Calculated properties

## PtZrSb₂Br₂ in Pm, No. 6, 2D sheet, 2 layers
rVV10 results
remark: doubtful: the cells may differ in a second way, such as a distortion that only some of them made, so their differences needn't come from the stated change
electronic DOS in a window of about ±0.2 eV centered on the Fermi energy: 0.532 states/eV per atom

## Si₂CO₆ in C2, No. 5
HSE06@PBE results
computed widest band gap in the vicinity of the Fermi level: 8.275 eV
computed ε(lowest unoccupied) − ε(highest occupied): 8.275 eV

## Al₄GaAs₅ in Cm, No. 8, neutral point defect Alᵢ, 30-atom cell
DFT (PBE) results
maximum host-atom displacement Δr_max: 0.201 Å

## Na₃HF₂ in C2/m, No. 12, (001) face, 12.7 Å film
PW91 results
VBM depth below vacuum: 4.70 eV

## WMo3 in Cmmm, (010) surface, 11.1 Å film
DFT-LDA results
remark: doubtful: it includes the strain energy of another functional's geometry
specific surface energy: 3.29 J/m²

## InSb (indium antimonide) in Pmmn, No. 59, (010) face, 6.1 Å film
optB86b-vdW results
computed electronic band gap: 0.00 eV
observed: bulk InSb (F-43m): band gap 0.16 eV

## CuPt in P4mm, No. 99, (110) face, 7.7 Å film
PET-OMat-S (machine-learned potential) results
specific surface energy: 1.79 J/m²

## Sr in Im-3m, (311) surface, 9.4 Å film
AM05 results
work function: 0.91 eV
observed: Sr (phase not stated): work function 2.59 eV (relatively uncertain value, thermionic emission)

## ZrTiSi4 in F222, (110) surface, 4.3 Å film
PET-OMAD-S (machine-learned potential) results
specific surface energy: 1.99 J/m²

## NiSi₂ (nickel disilicide) in Fm3̄m, No. 225, (110) face, 9.6 Å film
DFT (PBE) results
mean nearest-neighbour (NN) spacing: 2.323 Å
film thickness t from the outermost nuclear positions: 7.779 Å
minimum distance between any two atoms: 2.282 Å

## Bi₅SbSeTe₈ in Cm, No. 8
PET-OMat-S+D3(BJ) (machine-learned potential) results
heat of formation: -0.23 eV atom⁻¹

## MoW in Imma, No. 74, (010) face, 6.7 Å film
PET-OMat-S (machine-learned potential) results
specific surface energy: 3.04 J/m²

## LaAuSb2 in P4/nmm, (100) surface, 8.8 Å film
DFT-LDA results
work function: 3.94 eV

## Si₃GeC₄ in P4̄3m, No. 215
DFT (PBEsol) results
compression modulus: 212 GPa

## rutile-type silica, (001) face, 4.0 Å film
HSE06@PBE results
E_vac − E_CBM: 4.37 eV
observed: SiO2 (amorphous): electron affinity 0.9 eV (300 K, approximate)

## NiPtK₄ in R3̄m, No. 166, (112̄0) face, 10.7 Å film
DFT (PBEsol) results
electronic DOS in a window of about ±0.2 eV centered on the Fermi energy: 0.843 states/eV per atom

## HgCd₂Se₂S in P3m1, No. 156
DFT (PBEsol) results
ρ_calc: 6.266 g/cm3
mean nearest-neighbour (NN) spacing: 2.584 Å
unit-cell parameter a: 4.251 Å
unit cell dimension c: 20.85 Å
average distance from S to its 4 nearest neighbors: 2.553 Å
average distance from Se to its 4 nearest neighbors: 2.631 Å

## θ-alumina in C2/m, No. 12, (100) face, 17.4 Å film
PET-OMat-S (machine-learned potential) results
specific surface energy: 0.62 J/m²
observed: Al2O3 (phase not stated): mean surface energy 0.905 J/m² (polycrystal)

## BeGePAs in R3m, No. 160, (112̄0) face, 9.5 Å film
DFT-LDA results
remark: doubtful: it includes the strain energy of another functional's geometry
specific surface energy: 1.00 J/m²

## 1T-CrTe2 in P-3m1, sheet, 1 layer
PW91 results
work function: 5.22 eV

## Nb₂TaCN₂ in Imm2, No. 44, (010) face, 4.4 Å film
DFT (PBEsol) results
remark: doubtful: it includes the strain energy of another functional's geometry
specific surface energy: 1.65 J/m²

## IrCo in P4/mmm, No. 123
DFT (PBEsol) results
average volume per atom: 12.2 A^3/atom

## GaInN₂ in Pmn2₁, No. 31
HSE06@PBE results
computed electronic band gap: 1.30 eV
observed: In0.5Ga0.5N (alloy, wurtzite, P63mc): band gap 1.75 eV (film, 295 K, optical absorption)

## AuHf₂ in I4/mmm, No. 139
WC results
electronic DOS in a window of about ±0.2 eV centered on the Fermi energy: 0.364 states/eV per atom
average band velocity magnitude at E_F: 4.940 10⁵ m/s